First-principles data

When Ge7Si4C3 in R3m (+0.8% biaxial strain in the (0001) plane) is calculated with r2SCAN, the mean atomic volume is 17.4 A^3/atom.

We ran r2SCAN on MgNa2SiSe4 in I-42m and found that its mean atomic volume is 27.3 A^3/atom.

When Cr2O in Pbcn is calculated with OFR2, the mean atomic volume is 9.5 A^3/atom.

When ZrLuNO₂ in I2₁2₁2₁ (at 8 GPa) is calculated with PBEsol, the mean atomic volume is 12.3 A^3/atom.

When Hg₃Cd₂S₅ in R3m (under uniaxial strain of -2.4% in the [11̄00] direction) is calculated with Stillinger-Weber (force field), the mean atomic volume is 24.8 A^3/atom.

When InPd₂ in C2/m is calculated with HISS, the mean atomic volume is 16.4 A^3/atom.

When Ni₂Ge in P4/nmm is calculated with PET-OMat-S (machine-learned potential), the mean atomic volume is 12.4 A^3/atom.

We ran PET-OMat-S (machine-learned potential) on Ru₂V₃ in P4/mmm and found that its mean atomic volume is 13.5 A^3/atom.

When CaMn2O3 in Immm is calculated with PBEsol, the mean atomic volume is 11.6 A^3/atom.

When Ag₃IrSr₄ in R3̄m is calculated with r2SCAN, the mean atomic volume is 27.5 A^3/atom.

We ran PET-OMat-S (machine-learned potential) on Al₅NAs₂P₂ in R3m and found that its mean atomic volume is 19.7 A^3/atom.

We ran r2SCAN+D3(BJ) on Nb₁₃LiO₃₃ in C2/m and found that its mean atomic volume is 14.0 A^3/atom.

When Hf2CdC in Cmcm is calculated with PBEsol, the mean atomic volume is 16.6 A^3/atom.

When GaAlTe₃ in Pmm2 is calculated with HSE06, the mean atomic volume is 32.5 A^3/atom.

When unstrained NbS (P-6m2) is measured, the volume is 15.55 Å³/atom (diffraction). We ran HSE06 on NbS in P6̄m2 (under uniaxial strain of +1.5% in the [11̄00] direction) and found that its mean atomic volume is 15.4 A^3/atom.

We ran HSE06 on PbNb2S6 in P-31m and found that its mean atomic volume is 24.1 A^3/atom.